[DFT (r2SCAN)] O8 Si3 Sn1 (P-4m2) (remark: doubtful): hole mass (harmonic mean over directions) = 2.340 m_e
[DFT (r2SCAN)] S3 Sr4 (R-3m): formation energy = -2.09 eV per atom
[DFT (r2SCAN)] Ag1 Ga1 Sr2 (P4/mmm): formation energy = -0.30 eV per atom
[SevenNet-l3i5 (machine-learned potential)] L12 TiIr3, substitutional arsenic on the iridium site, site fraction 1/24: substitution energy = 1.13 eV
[DFT-PBEsol] Al2 Au2 U1 (Cmme) (remark: not the ground state): density of states within about 0.4 eV of the Fermi level = 1.653 states/eV per atom, spin polarisation near the Fermi level = 67.08 %, largest spin moment on one atom = 2.190 μB
[DFT-PBEsol] F6 Fr1 Rh1 (11-20) (R-3), t_film = 4.0 Å: surface energy = 0.07 J/m²
[DFT (LDA)] K2 O3 Pb2 (I213), substitutional bismuth on the lead site, site fraction 1/8 (remark: doubtful: it includes the strain energy of another functional's geometry): substitution energy = 0.92 eV
[SevenNet-l3i5 (machine-learned potential)] Sr2Mn4Si3Ge (Amm2) (remark: doubtful: it relaxed to a cell whose proportions differ from the given one's by over 8%): shear modulus (Hill average) = 43.16 GPa, Young's modulus (Hill average) = 104.5 GPa, highest zone-centre vibration of the computed cell = 340.3 cm⁻¹, energy of mixing from SrMn2Ge2 and SrMn2Si2 in the I4/mmm structure = -1.076 meV/atom, Poisson's ratio (Hill average) = 0.210, longitudinal speed of sound in a polycrystal = 4.841 km/s
[r2SCANh] wolframite-type NiMoO4 (P2/c) (remark: not the ground state): computed widest gap near the Fermi level = 2.638 eV, computed gap between filled and empty levels = 2.638 eV, largest spin moment on one atom = 1.717 μB [observed: band gap 1.7 eV (polycrystal, 295 K, optical reflectance edge); NiMoO4 (C2/m): ordered moment 1.62 μB (for Ni, 1.5 K, neutron powder diffraction)]
[DFT (LDA)] Mg3 Rh4 V1 (110) (P4/mmm), t_film = 8.6 Å (remark: doubtful: it includes the strain energy of another functional's geometry): surface energy = 2.10 J/m²
[DFT-PBEsol] In2 Pd2 Sc1 (0001) (P-3m1), t_film = 10.9 Å: work function = 4.04 eV
[r2SCAN+D3(BJ)] I1 Po1 Sb1 (C2/m), substitutional tin on the antimony site, site fraction 1/12: substitution energy = 0.11 eV
[PET-OMAD-S (machine-learned potential)] TlSe-type InGaSe2 (I4/mcm): volume = 24.7 Å³ per atom
[DFT (r2SCAN)] Nb5V (C2/m), (110) surface, 12.2 Å film: surface energy = 2.47 J/m²
[DFT (r2SCAN)] Li2NbF6 (P-31m), (10-10) surface, 12.8 Å film: work function = 2.81 eV
[SevenNet-l3i5 (machine-learned potential)] ZrO2 (P42/nmc), Zn substituting for Zr, 1 in 8 (remark: doubtful): substitution energy = 9.73 eV
[mBEEF] Co1 Ir3 (100) (I4/mmm), t_film = 7.5 Å (remark: doubtful: it includes the strain energy of another functional's geometry): surface energy = 3.00 J/m²
[DFT-PBEsol] As2 Cr2 Eu1 (Immm), substitutional nickel on the chromium site, site fraction 1/16: lattice constant a = 3.853 Å, lattice constant b = 3.855 Å, lattice constant c = 11.92 Å, mean distance from the doped site to its 8 nearest neighbours = 2.565 Å, change in volume per atom = -0.500 %
[DFT-PBEsol] Ir2 Ti2 Y1, thin (100)-oriented layer, thickness t ≈ 8 Å (ordered-cell indices), Pt substitution at the outermost Ir sites: computed band gap = 0.00 eV
[DD-r2SCANH] Al1 Cs1 F4 H4 O2 (C2/c), neutral interstitial hydrogen, periodic cell with 24 atoms: computed widest gap near the Fermi level = 8.367 eV, computed gap between filled and empty levels = 8.367 eV, net spin moment of the cell = 1 μB, largest spin moment on one atom = 0.760 μB
[DFT (r2SCAN)] Ni (R-3m), (10-11) surface, 10.5 Å film: density of states within about 0.2 eV of the Fermi level = 1.068 states/eV per atom, spin polarisation near the Fermi level = -73.16 %, largest spin moment on one atom = 0.915 μB
[DFT (r2SCAN)] AuSn2Bi (R-3m), (11-20) surface, 8.5 Å film: mean distance to the nearest neighbour = 2.861 Å, distance between the film's outermost nuclei = 6.838 Å, shortest distance between two atoms = 2.794 Å
[hybrid DFT (HSE06)] Fe3 Si4 (010) (C2/m), t_film = 9.0 Å: computed band gap = 0.00 eV
[MACE-MPA-0 (machine-learned potential)] Nb1 Se2 (P63/mmc), substitutional sodium on the niobium site (site 2 of 2), site fraction 1/12 (remark: doubtful: it includes the strain energy of another functional's geometry): substitution energy = 2.14 eV